{"formula": "greenockite (cadmium sulphide)", "case": "neutral sulfur monovacancy, cadmium-rich, 36 atoms/cell", "xc": "PBE", "formation enthalpy [eV]": 1.4}
{"formula": "Ge2SbAuTe5", "sg": "#156", "case": "substitutional iodine impurity at the tellurium site (next to 6 Ge), substitution level 1/20", "xc": "MACE-MPA-0 (machine-learned potential)", "energy of substitution [eV]": -0.1}
{"formula": "MgH4O2Cl2", "sg": "#12", "experimental value": "a = 7.389, b = 8.55, c = 3.649 Å (powder, on the paper's own axes)", "xc": "PBE", "cell parameter a [Å]": 8.000, "lattice constant b [Å]": 8.492, "c [Å]": 3.719}
{"formula": "Cr3Si-type trimolybdenum silicide", "case": "neutral silicon monovacancy, silicon-rich, 32 atoms/cell", "xc": "r2SCAN", "formation enthalpy [eV]": 3.6}
{"formula": "epsilon-InAu3", "case": "(100) face, film thickness 9.4 Å", "xc": "PBE", "workfunction [eV]": 4.8}
{"formula": "NiPdGe2", "sg": "#25", "case": "(110) face, film thickness 4.8 Å", "xc": "LDA", "workfunction [eV]": 5.0}
{"formula": "CdI2-type magnesium dichloride", "case": "two-dimensional (2D) nanosheet, 3-layer", "xc": "r2SCAN", "electron affinity χ [eV]": 2.0}
{"formula": "Ga6TeSe5", "sg": "#8", "xc": "rev-vdW-DF2", "calculated largest eigenvalue gap in the neighborhood of the Fermi level [eV]": 0.504, "calculated occupied-unoccupied gap [eV]": 0.504}